1. HfCl4 (C2/c): PBE+D3(BJ) density 3.871 g/cm³, mean distance to the nearest neighbour 2.384 Å, lattice constant a 12.04 Å, lattice constant c 6.229 Å, β of the conventional cell 90.24 °, mean distance from the Hf site to its 6 nearest neighbours 2.485 Å; vs experimental value: HfCl4 (P2/c): density = 3.9 g/cm³
2. Th2SbN2 (I4/mmm): r2SCAN density of states within about 0.2 eV of the Fermi level 0.183 states/eV per atom
3. rutile MgF2 (P42/mnm), +1.6% [110] uniaxial strain: PBE computed smallest direct gap 6.793 eV; vs experimental value: unstrained MgF2 (P42/mnm): band gap = 12.4 eV (reflectance)
4. Pd3PtGe2Si2 (Pm), +1% [100] uniaxial strain, lateral dimensions fixed: PBEsol density of states within about 0.2 eV of the Fermi level 0.261 states/eV per atom, energy relative to the unstrained cell 0.872 meV/atom, uniaxial stress, positive in tension 2.042 GPa
5. defect chalcopyrite HgGa2Se4, -3% isotropic strain within the (110) plane: GLLB-SC electron effective mass 0.14 electron masses
6. ScHf2TaO8 (I-4): SCAN hole mass (harmonic mean over directions) 1.735 m_e
7. CrSbCo2O6 (Cmcm): PBE+U volume 13.6 Å³ per atom
8. ZrTi3O8 (P-4m2), -2.4% isotropic strain within the (110) plane: rev-vdW-DF2 electron effective mass 0.62 electron masses
9. NiCdTi2O6 (R3): r²SCANh magnetic moment 0.20 μB per atom
10. A15 Ti3Ir, -2.4% [111] uniaxial strain: PW91 density of states within about 0.2 eV of the Fermi level 1.316 states/eV per atom
11. Mo2SeS3 (P3m1), +1.6% biaxial strain in the (0001) plane, other dimensions held: LDA electron effective mass 0.61 electron masses
12. Ba2LaFeO6 (Fm-3m): PET-OMat-S (machine-learned potential) shear modulus (Hill average) 51.73 GPa, Young's modulus (Hill average) 132.4 GPa, Poisson's ratio (Hill average) 0.280, longitudinal speed of sound in a polycrystal 5.257 km/s, transverse speed of sound in a polycrystal 2.908 km/s, elastic Debye temperature 388.1 K